Calculated properties

| compound | space group | system | expt. | method | remark | cell volume per atom [Å³ per atom] |
|---|---|---|---|---|---|---|
| Mg2Zn3O5 | Imm2 | - | - | PBE | - | 12.3 |
| tetragonal Ti4Ir5Ni | P4/mmm, No. 123 | - | - | MACE-MPA-0 (machine-learned potential) | - | 14.7 |
| orthorhombic BiP3Se2Te4 | Imm2, No. 44 | - | - | PET-OMAD-S (machine-learned potential) | - | 24.3 |
| TiSi | Cmmm | - | - | PET-OMAD-S (machine-learned potential) | - | 14.1 |
| LiMgIn2 | F-43m | at 3 GPa | - | PBEsol | - | 20.5 |
| TaMoS2Se2 | P-6m2 | +2.4% biaxial strain in the (0001) plane | - | PBE+D3(BJ) | - | 20.0 |
| orthorhombic W3Ge2Si4 | Fmm2, No. 42 | - | - | r2SCAN | - | 14.0 |
| MgZnO2 | Cm | +1.5% biaxial strain in the (001) plane | - | PBEsol | - | 12.0 |
| tetragonal LaYAl2O6 | P4/mmm, No. 123 | +1.6% [001] uniaxial strain | - | PBEsol | - | 10.4 |
| rhombohedral MgZnSn2O6 | R3, No. 146 | - | - | PBE+D3 | - | 11.8 |
| orthorhombic CaIrS2O | Cmcm, No. 63 | under 10 GPa | - | MACE-MPA-0+D3(BJ) (machine-learned potential) | - | 14.6 |
| orthorhombic SiO2 | Ama2, No. 40 | - | SiO2 (P3221): volume 13.03 Å³/atom (diffraction) | Vashishta (force field) | - | 14.6 |
| ZnSiN2 | P-6m2 | at 3 GPa | - | PBE+D3(BJ) | - | 11.2 |
| Mg9Sm11Fe4 | Cmmm | - | - | PBE | - | 25.7 |
| monoclinic ZrO2 | P21/c | +0.8% biaxial strain in the (010) plane | unstrained ZrO2 (P21/c): volume 11.72 Å³/atom (diffraction) | rigid-ion Morse (force field) | - | 11.9 |
| tetragonal In2AsSb | P-4m2, No. 115 | - | - | PET-MAD-S 1.6 (machine-learned potential) | - | 31.6 |
| β-MnO2 | P42/mnm | +0.75% uniaxial strain along [110] | unstrained MnO2 (P42/mnm): volume 9.24 Å³/atom (diffraction) | PBEsol | - | 9.1 |
| monoclinic Au2CuInSn4 | P2/m, No. 10 | - | - | PBEsol | - | 23.0 |
| hcp Ir | P63/mmc, No. 194 | under 5 GPa | Ir (Fm-3m) at ambient pressure: volume 14.15 Å³/atom (diffraction) | PBEsol | - | 14.0 |
| orthorhombic Al2Sc2InGa2N7 | Imm2, No. 44 | - | - | r2SCAN | - | 10.2 |
| tetragonal HfGeO4 | P-421m, No. 113 | - | HfGeO4 (I41/a): volume 10.34 Å³/atom (diffraction) | PBE | - | 11.3 |
| tetragonal CsCeO2 | P4/mmm, No. 123 | - | - | LDA | - | 21.2 |
| In3SbS4 | I-42m | - | - | MACE-MPA-0 (machine-learned potential) | doubtful: it relaxed to a cell whose proportions differ from the given one's by over 8% | 32.3 |
| monoclinic In6P5Sb | Cm, No. 8 | -1% [100] uniaxial strain | - | PBEsol | - | 26.7 |